Calculated properties

Gd2CoAl4Ge2 (I4/mmm) by r2SCAN → bulk modulus 97 GPa
W4Mo (I4/m) by r2SCAN → energy of formation 0.00 eV/atom
CuGaGeS4 (I-4) by r2SCAN → volume 20.1 Å³/atom
HgCd2S3 (Cc) by HSE06 → calculated band gap 1.52 eV
Zr5Si3N(0001) surface (P63/mcm), slab: large by r2SCAN → adsorption energy of H by r2SCAN -1.04 eV
AuIn7Te4Se16 (I-4) by r2SCAN+rVV10 → net moment 0.00 μB/atom
V8C7 (P4332) by PBEsol → energy of formation -0.63 eV/atom
LiInO2 (R-3m) by HSE06 → calculated band gap 4.01 eV; vs measured: LiInO2 (I41/amd): optical gap = 4.0 eV (from a Tauc plot, at an unstated temperature, by diffuse reflectance, on a powder)
Y3PdGe3 (Imm2) by r2SCAN → surface energy of the lowest termination of the easiest face 0.97 J/m², work function of the lowest termination of the easiest face 3.82 eV
Rb2S3 (Cmc21) by r2SCAN+rVV10 → density 3.01 g/cm³, energy above competing phases -43 meV/atom, cohesive energy 3.15 eV/atom; vs measured: density = 2.68 g/cm³
LiSrAgSiS4 (I-4), (100) surface by r2SCAN → surface energy 0.42 J/m2
CrGe53 (F-43m) by r2SCAN → volume 22.9 Å³/atom
Zn2SnSiN4 (Pmn21) by r2SCAN → electronic permittivity by r2SCAN 5.61
Dy2MgTiO6 (P21/c) by HSE06 (remark: 4f levels left out) → calculated band gap 4.99 eV
La7ScTi8Sb8O48 (P312) by r2SCAN → shear modulus 39 GPa, Young's modulus 105 GPa
TbBr (R-3m) by r2SCAN+D4 → density 6.43 g/cm³, energy above competing phases 12 meV/atom